First-principles data

When YGa5N6 (P2/m, no. 10) is calculated with PBEsol, the average volume per atom is 10.3 Å³ per atom.

We ran MACE-MPA-0 (machine-learned potential) on monoclinic Li2MnO3 (-1.5% [100] uniaxial strain) (remark: not the ground state) and found that its average volume per atom is 8.6 Å³ per atom. In the lab, unstrained Li2MnO3 (C2/m) shows a volume of 8.32 Å³/atom (diffraction).

We ran rev-vdW-DF2 on InGa4YN6 (P3m1) and found that its average volume per atom is 13.3 Å³ per atom.

When TiSO5 (Pnma, no. 62) ((001)-plane biaxial strain: -1.6%) is calculated with PBEsol, the average volume per atom is 13.5 Å³ per atom. Measurements on unstrained TiSO5 (Pnma) find a volume of 12.95 Å³/atom (298 K, diffraction).

When Al2InGaO6 (R3, no. 146) (under an applied pressure of 6 GPa) is calculated with PBEsol, the average volume per atom is 9.5 Å³ per atom.

We ran PET-OMat-S (machine-learned potential) on ScCo3C (Pm-3m, no. 221) and found that its average volume per atom is 11.0 Å³ per atom.

We ran GFN1-xTB (tight binding) on Ga6Al2NP7 (Pm, no. 6) ((100)-plane biaxial strain: -1.6%) and found that its average volume per atom is 20.5 Å³ per atom.

When Ga2Al2BP5 (R3m, no. 160) (-4.5% [11-20] uniaxial strain) is calculated with PBE, the average volume per atom is 18.6 Å³ per atom.

We ran PBE+rVV10L on Mn3RhN (Pm-3m, no. 221) and found that its average volume per atom is 10.5 Å³ per atom.

We ran r2SCAN+D3(BJ) on SnF2Br2 (Cmmm, no. 65) ((010)-plane biaxial strain: -1.2%) and found that its average volume per atom is 27.0 Å³ per atom.

We ran MACE-MPA-0 (machine-learned potential) on HfMoN2 (P-6, no. 174) (+1% [0001] uniaxial strain) and found that its average volume per atom is 12.0 Å³ per atom.

We ran PET-OMAD-S (machine-learned potential) on NaYAsBr (R3m, no. 160) (under an applied pressure of 4 GPa) and found that its average volume per atom is 23.8 Å³ per atom.

We ran PBE on HfTi3O8 (Immm, no. 71) (-1% [010] uniaxial strain) and found that its average volume per atom is 11.1 Å³ per atom.

We ran PBE on Ga5AlP4As2 (P3m1, no. 156) (-1.6% [11-20] uniaxial strain) and found that its average volume per atom is 21.9 Å³ per atom.

We ran MACE-MPA-0 (machine-learned potential) on Mg2ZnO3 (P-3m1, no. 164) ((0001)-plane biaxial strain: -1.2%) and found that its average volume per atom is 9.6 Å³ per atom.

When Cd3SeTe2 (C222, no. 21) ((100)-plane biaxial strain: -3%) is calculated with MACE-MPA-0 (machine-learned potential), the average volume per atom is 29.5 Å³ per atom.

When GaAs (under an applied pressure of 3 GPa) is calculated with PBEsol, the average volume per atom is 21.8 Å³ per atom. Experiment gives GaAs (F-43m) at ambient pressure a volume of 22.59 Å³/atom (diffraction).

When K2ZnHgBr6 (P4/mmm, no. 123) (under an applied pressure of 4.5 GPa) is calculated with PBEsol, the average volume per atom is 27.4 Å³ per atom.

When AlB2As3 (P-3m1, no. 164) is calculated with PBE+D3(BJ), the average volume per atom is 16.2 Å³ per atom.

We ran PBEsol on FeSi-type RuSi ((001)-plane biaxial strain: -0.75%) and found that its average volume per atom is 12.8 Å³ per atom.

We ran PBEsol on PtSi (P213, no. 198) and found that its average volume per atom is 14.7 Å³ per atom. As measured, PtSi (Pnma) has a volume of 14.95 Å³/atom (diffraction).

When In3GaN4 (P63mc, no. 186) ((10-10)-plane biaxial strain: +1%) is calculated with MACE-MPA-0 (machine-learned potential), the average volume per atom is 15.1 Å³ per atom.

When NaSc2AgO4 (C2/m) is calculated with WC, the average volume per atom is 12.0 Å³ per atom.

When KCo2Nb3O10 (P4/mmm, no. 123) is calculated with PBE+U, the average volume per atom is 14.7 Å³ per atom.